{"formula": "BaPb2WO6", "sg": "R-3", "xc": "HSEsol", "cell volume per atom [Å³ per atom]": 15.8}
{"formula": "Pb2(SO4)F2", "sg": "C2/m", "xc": "r2SCAN+rVV10", "calculated bandgap energy [eV]": 4.71}
{"formula": "Ba2CoGeO6", "sg": "C2", "xc": "r2SCAN+U", "enthalpy of formation [eV/atom]": -2.22}
{"formula": "HfV2H4", "sg": "I41/a", "xc": "r2SCAN", "enthalpy of formation [eV/atom]": -0.35}
{"formula": "LiCaN", "sg": "F-43m", "xc": "r2SCAN", "net magnetization [μB/atom]": 0.00}
{"formula": "CsAc2CuSe4", "sg": "I-42d", "xc": "r2SCAN+rVV10", "cell volume per atom [Å³ per atom]": 29.5}
{"formula": "KNiO2", "sg": "C2/m", "xc": "r2SCAN+U", "cell volume per atom [Å³ per atom]": 17.2}
{"formula": "ordered Na2.5Li0.5Sb", "sg": "P4/nmm", "xc": "r2SCAN+rVV10", "cell volume per atom [Å³ per atom]": 24.1}
{"formula": "CuCoF6", "sg": "C2/m", "xc": "HSE06", "bandgap calculated with the HSE06 hybrid functional [eV]": 3.27}
{"formula": "K2AgAu", "sg": "Cmcm", "xc": "r2SCAN", "density [g/cm³]": 5.27, "cohesive energy per atom [eV/atom]": 2.17, "DOS at the Fermi level [per eV per atom]": 0.198}
{"formula": "CaSO3", "sg": "Pnma", "xc": "PBE", "cell volume per atom [Å³ per atom]": 14.4}
{"formula": "Li2NbVO4", "sg": "P63/mmc", "xc": "r2SCAN", "enthalpy of formation [eV/atom]": -2.58}
{"formula": "NaLaLu2O5", "sg": "Cm", "xc": "r2SCAN+rVV10", "density [g/cm³]": 7.31, "formation energy with respect to competing phases [meV per atom]": 161, "cohesive energy per atom [eV/atom]": 6.56}
{"formula": "rubidium fluoride", "sg": "R3m", "experiment": "RbF (Fm-3m): band gap 10.3 eV", "xc": "r2SCAN+rVV10", "calculated bandgap energy [eV]": 6.28}
{"formula": "MnZnGa", "sg": "I4mm", "xc": "r2SCAN", "density [g/cm³]": 7.23, "formation energy with respect to competing phases [meV per atom]": 90, "cohesive energy per atom [eV/atom]": 2.59, "DOS at the Fermi level [per eV per atom]": 0.35}
{"formula": "VMo4B14", "sg": "R-3m", "xc": "PBE", "density [g/cm³]": 6.10, "formation energy with respect to competing phases [meV per atom]": 31, "cohesive energy per atom [eV/atom]": 6.59, "DOS at the Fermi level [per eV per atom]": 0.30}
{"formula": "anti-K2NiF4-type Ca4Bi2O", "xc": "r2SCAN+rVV10", "density [g/cm³]": 5.40, "formation energy with respect to competing phases [meV per atom]": -65, "cohesive energy per atom [eV/atom]": 4.16}
{"formula": "Cu3BrCl2", "sg": "I4/mmm", "xc": "r2SCAN+rVV10", "enthalpy of formation [eV/atom]": -0.36}
{"formula": "SiAsH", "sg": "R-3", "case": "start: r²SCAN", "xc": "G0W0 from r2SCAN", "lowest direct r2SCAN+G0W0 bandgap [eV]": 3.48, "G₀W₀/r²SCAN gap difference Eg(direct) − Eg(fundamental) [eV]": 0.27}
{"formula": "europium(III) hydride", "sg": "Fm-3m", "xc": "r2SCAN", "net magnetization [μB/atom]": 0.00}
{"formula": "Tl3SbTe3", "sg": "R3m", "xc": "HSEsol", "net magnetization [μB/atom]": 0.00}
{"formula": "Y2Co3Al", "sg": "R-3m", "xc": "r2SCAN", "net magnetization [μB/atom]": 0.67}
{"formula": "TiFe6Al6", "sg": "Immm", "xc": "r2SCAN", "density [g/cm³]": 5.19, "formation energy with respect to competing phases [meV per atom]": -1, "cohesive energy per atom [eV/atom]": 4.47, "DOS at the Fermi level [per eV per atom]": 0.36}
{"formula": "RbPtTl3", "sg": "Pm-3m", "xc": "r2SCAN", "cell volume per atom [Å³ per atom]": 32.3}
{"formula": "Cr3O8", "sg": "Pnnm", "xc": "r2SCAN", "net magnetization [μB/atom]": 0.00}
{"formula": "Ba2UVO6", "sg": "Fm-3m", "xc": "r2SCAN+U", "density [g/cm³]": 7.47, "formation energy with respect to competing phases [meV per atom]": -38}
{"formula": "Ba3Ho2O6", "sg": "R-3c", "case": "compare: mixture", "xc": "LDA", "remark": "4f levels left out", "V_LDA [Å³ per atom]": 16.67, "LDA formation energy [eV/atom]": -3.356}
{"formula": "Rh2HfSn", "sg": "Fm-3m", "xc": "PBE", "density [g/cm³]": 12.14, "formation energy with respect to competing phases [meV per atom]": -34, "cohesive energy per atom [eV/atom]": 6.00, "DOS at the Fermi level [per eV per atom]": 0.81}
{"formula": "Ba2CuO2Cl2", "sg": "I4/mmm", "xc": "r2SCAN", "highest magnetic moment on any atom [Bohr magnetons]": 0.50, "magnetization [T]": 0.00, "magnetic energy difference ΔE = E_other − EFM (lowest-energy other order) [meV per magnetic atom]": -65}
{"formula": "NaAlH4", "sg": "C2/m", "experiment": "NaAlH4 (I41/a): volume 11.92 Å³/atom (diffraction)", "xc": "PBE", "cell volume per atom [Å³ per atom]": 20.7}
{"formula": "B2 MnZn", "xc": "r2SCAN", "magnetisation μ₀M with spins free to rotate [T]": 0.95, "energy of the FM state above the lowest magnetic order (collinear or noncollinear) [meV per magnetic atom]": 92}
{"formula": "LiAlS2", "sg": "I-42d", "xc": "r2SCANh", "enthalpy of formation [eV/atom]": -1.50}